Computed values

GGA-PBEsol predicts that Li8SeO3 (space group Pm-3m) has a volume per atom of 10.3 A^3/atom.
When Li2O (Fm-3m) is measured, the volume is 8.18 Å³/atom (diffraction). GGA-PBE predicts that α-dilithium oxide has a volume per atom of 8.2 A^3/atom.
GGA-PBEsol predicts that AlBN2 (space group P3m1) (-2.25% [1-100] uniaxial strain) has a volume per atom of 8.1 A^3/atom.
revTPSS gives zinc-blende beryllium monosulfide a volume per atom of 14.5 A^3/atom.
Experiment gives unstrained AuSn (P63/mmc) a volume of 22.35 Å³/atom (diffraction). GGA-PBE predicts that delta-AuSn (space group P63/mmc) (ε_biax = -1.6% in the (11-20) plane) has a volume per atom of 23.8 A^3/atom.
GGA-PBEsol predicts that rock-salt CaSe (space group Fm-3m) has a volume per atom of 25.3 A^3/atom.
GGA-PBEsol predicts that LiNi2Si (space group Fm-3m) has a volume per atom of 10.3 A^3/atom.
As measured, MgPd (Pm-3m) has a volume of 15.78 Å³/atom (diffraction). r²SCAN gives CsCl-type MgPd (space group Pm-3m) a volume per atom of 15.7 A^3/atom.